When Ga3AlTe2SeS (P3m1) is calculated with PBE+D3(BJ), the formation energy is -0.43 eV atom⁻¹.
We ran DFT (PBEsol) on the titanium nitride (001) surface (slab thickness = 6.3 Å) and found that its mean nearest-neighbour distance is 2.041 Å, its vertical distance between the film's topmost and bottommost nuclei is 4.346 Å and its minimum atomic pair distance r_min is 1.973 Å.
When V_{Al}^{0} (site 1 of 3) in ordered Al0.75Ga0.25P (Cm) (relative to the pure elements, supercell of 32 atoms) is calculated with SevenNet-0 (machine-learned potential), the energy of formation is 3.42 eV.
We ran DFT (PBE) on the (110) surface of TaCo2Ag (Fm-3m) (6.4 Å film) and found that its surface energy γ is 1.98 J/m2.
When the AlCdAgSc (110) surface (F-43m) (slab thickness = 7.0 Å) is calculated with DFT (PBEsol), the mean nearest-neighbour distance is 2.823 Å, the vertical distance between the film's topmost and bottommost nuclei is 5.122 Å and the minimum atomic pair distance r_min is 2.800 Å.
We ran DFT (LDA) on Hf substituting for Mo in Mo (Im-3m) (1 in 32) and found that its DOS within ~0.4 eV of EF is 0.580 states/eV per atom.
When the ordered Ta0.5Nb0.5C (11-20) surface (P-6m2) (slab thickness = 4.5 Å) is calculated with DFT (PBE), the DOS within ~0.2 eV of EF is 0.581 states/eV per atom.
We ran DFT (r2SCAN) on ErCu2Y (Fm-3m) and found that its formation energy is -0.35 eV atom⁻¹.
When a sheet of NbSe2 (P63/mmc) (2 layers) is calculated with PBE+D3(BJ), the E_vac − EF is 5.56 eV. When NbSe2 (P63/mmc) is measured, the work function is 5.9 eV.
We ran PET-OMAD-S (machine-learned potential) on AlInNSb (R3m) and found that its elastic stiffness coefficient c44 is 24.22 GPa, its νH is 0.349, its longitudinal sound velocity vl (polycrystalline) is 4.348 km s⁻¹, its transverse elastic wave velocity in the polycrystal is 2.092 km s⁻¹ and its Debye temperature from elastic constants is 252.4 K.
We ran DFT (PBE) on Ga2InAsP2 (P4mm) and found that its formation energy is -0.01 eV atom⁻¹.
When the rock-salt lead telluride (110) surface (Fm-3m) (slab thickness = 6.8 Å) is calculated with PET-MAD-S 1.6 (machine-learned potential), the surface energy γ is 0.52 J/m2.